DFT results

According to HSE06, O4 V1 W1 (Pbcn) has a calculated VBM–CBM gap of 1.23 eV. At the r2SCAN+rVV10 level, Cu1 Na1 S2 (Pnnm) shows a theoretical density of 3.27 g/cm3, an energy relative to competing phases of 39 meV per atom and an energy of cohesion of 3.48 eV/atom. At the r2SCAN+rVV10 level, β-Co shows a maximum on-site magnetic moment of 1.95 Bohr magnetons, a saturation magnetic polarisation Js of 2.00 T, an abs(P(EF)) of 59 % and a FM stabilisation energy against the most favourable competing order of 271 meV per magnetic atom. When Co (Fm-3m) is measured, the saturation magnetisation is 1.759 T (γ). When Co (cubic close-packed (fcc), nanocrystalline, Fm-3m) is measured, the ordered moment is 1.8 μB (film, 21.6 nm, for Co, 300 K, SQUID magnetometry). According to r²SCAN, mullite-type Al5O6(BO3) has a theoretical density of 2.94 g/cm3, an energy relative to competing phases of -2 meV per atom and an energy of cohesion of 6.51 eV/atom. Experiment gives it a density of 2.92 g/cm³ (ceramic, 99% dense). According to r2SCAN+U, GeV2O6 (P-1) has a calculated VBM–CBM gap of 0.45 eV. At the r²SCAN level, O6 Sc1 Y3 (R-3) shows a theoretical density of 4.80 g/cm3, an energy relative to competing phases of -5 meV per atom and an energy of cohesion of 7.22 eV/atom. According to r²SCAN, VPt4 (I4/m) has a modulus of elasticity in shear of 98 GPa and a modulus of elasticity in tension of 258 GPa. At the r²SCAN level, Au3 Ga4 Sr1 (111) (P4/mmm) shows a surface energy σ of 0.79 J/m^2. According to r²SCAN, spinel CdAl2O4 has a volume of 10.5 Å3/atom. According to PBEsol+DMFT at 600 K, paramagnetic, Mg1 Mn1 N2 (Pnma) has a max. local √⟨m_z²⟩ (DMFT) of 3.12 Bohr magnetons, a largest screened local moment along one axis from paramagnetic DMFT of 2.79 Bohr magnetons and a calculated paramagnetic-phase band gap from dynamical mean-field theory of 0.0 eV. According to r²SCAN, Co1 Ga8 Sm2 (P4/mmm) has a compression modulus of 83 GPa. At the the RPA on formation and cohesion (on r2SCAN's orbitals) level, tetragonal Heusler Rh2FeSn shows a RPA cohesive energy of 5.15 eV/atom. At the r2SCAN+rVV10 level, SbB3O6 (C2) shows a compression modulus of 63 GPa. At the r2SCAN+U level, SrV2O5 (Pmmn) shows a compression modulus of 71 GPa. According to r2SCAN+rVV10, pašavaite (Pd3Pb2Te2) has a theoretical density of 9.89 g/cm3, an energy relative to competing phases of 7 meV per atom, an energy of cohesion of 3.88 eV/atom and a density of states at the Fermi level of 0.23 per eV per atom. Measurements on it find a density of 9.9 g/cm³ (pašavaite, directly measured, synthetic). According to r2SCANh, Cu2 Rb1 S3 (C2/m) has a ΔHf of -0.45 eV/atom. At the r²SCAN level, La3YO6 (Cm) shows a theoretical density of 6.19 g/cm3, an energy relative to competing phases of 20 meV per atom and an energy of cohesion of 7.01 eV/atom. At the r2SCAN+rVV10 level, Al1 Ge1 Li1 Se4 (I-4) shows a ΔHf of -0.83 eV/atom. At the r²SCAN level, B4 Mn1 (Im-3m) shows a compression modulus of 237 GPa. Experimentally, B4 Mn1 (monoclinic, Peierls-distorted, P21/c) has a bulk modulus of 254 GPa (synchrotron powder X-ray diffraction in diamond anvil cell). At the r²SCAN level, Lu6 O12 W1 (0001) (R-3) shows a surface energy σ of 0.94 J/m^2. According to HSE06, Ag3 O4 Sb1 (C2221) has a calculated VBM–CBM gap of 1.09 eV. At the r²SCAN level, Mn23 Th6 (110) (Fm-3m) shows a surface energy σ of 1.59 J/m^2. At the r²SCAN level, S1 Si1 Te1 (101) (C2/m) shows a surface energy σ of 0.02 J/m^2. At the diffusion Monte Carlo on cohesion (with LDA's fixed nodes, against r2SCAN+rVV10) level, As1 Ba2 Cl1 (R-3m) shows a cohesive energy correction ΔE_coh from diffusion quantum Monte Carlo of -0.22 eV/atom. At the r²SCAN level, Ba1 Mg2 P2 (P-3m1) shows a theoretical density of 3.28 g/cm3, an energy relative to competing phases of -116 meV per atom and an energy of cohesion of 3.58 eV/atom. At the PBEsol+DMFT at 600 K, paramagnetic level, Mn1 O6 Sb2 (P321) shows a max. local √⟨m_z²⟩ (DMFT) of 4.87 Bohr magnetons, a largest screened local moment along one axis from paramagnetic DMFT of 4.86 Bohr magnetons and an Eg (DMFT, paramagnetic) of 2.03 eV. In experiments on Mn1 O6 Sb2 (P321), the band gap is 1.78 eV (nanostructure, photoacoustic spectroscopy). According to r²SCAN, La4 Ni3 Zn1 (Pmm2) has a compression modulus of 50 GPa. According to r²SCAN, Ga1 In1 O5 Zn2 (P63/mmc) has a modulus of elasticity in shear of 57 GPa and a modulus of elasticity in tension of 154 GPa. At the r2SCAN+U level, Ag2 Ba2 F12 V1 (P-1) shows a volume of 14.9 Å3/atom. According to r²SCAN, Co1 Fe2 Sn1 (F-43m) has a compression modulus of 153 GPa. According to HSE06, F6 K1 P1 (R-3) has a calculated direct gap Eg^dir of 10.07 eV. At the evGW0 from r2SCAN level, Al1 O4 P1 (P21) shows a smallest direct gap from eigenvalue self-consistent GW0 of 9.98 eV.